With DFT-HSE06, we obtain for orthorhombic barium calcium cadmium antimonide (BaCaCdSb2) (Cmc2_1, #36) a calculated band gap Eg of 0.8 eV.
Calculations on orthorhombic potassium mercury selenide (K2HgSe2) (Pbam, #55) with DFT-HSE06 yield a calculated band gap Eg of 2.6 eV.
Calculations on hexagonal calcium tin nitride (CaSnN2) (P6_3/mmc, #194) with DFT-HSE06 yield a calculated band gap Eg of 2.7 eV. Measurements on CaSnN2 (R-3m) find a band gap of 2.3 eV (UV-vis diffuse reflectance).
With DFT-HSE06, we obtain for monoclinic TlSbO2 (C2/c, #15) a calculated band gap Eg of 1.8 eV.
With r²SCAN+rVV10, we obtain for tetragonal barium strontium antimonide (BaSrSb) (I4/mmm, #139) a calculated band gap Eg of 0.0 eV.
Calculations on Zn2P2Se6 (R-3) with HSE06+D3 yield a calculated band gap Eg of 2.4 eV.
Calculations on triclinic NbO2(ClO2) (P1, #1) with r²SCAN+rVV10 yield a calculated band gap Eg of 2.0 eV.
With DFT-r2SCAN, we obtain for tetragonal CaGeSb2 (P4/mmm, #123) a calculated band gap Eg of 0.0 eV.